With BEEF-vdW, we obtain for demicheleite-(Cl) (BiSCl) in Pnma, orthorhombic a formation energy per atom of -0.7 eV per atom. When it is measured, the formation enthalpy is -207.5 kJ/mol, or -0.7169 eV/atom (powder, 298 K, decomposition pressure measurements). With r2SCANh, we obtain for Fe1 Na1 O2 in Pna2₁, orthorhombic an a of 5.669 Å, a cell parameter along the b axis of 7.068 Å and a c-axis lattice parameter of 5.367 Å. When Fe1 Na1 O2 (Pna21) is measured, a = 5.672, b = 7.136, c = 5.377 Å (diffraction, on the paper's own axes).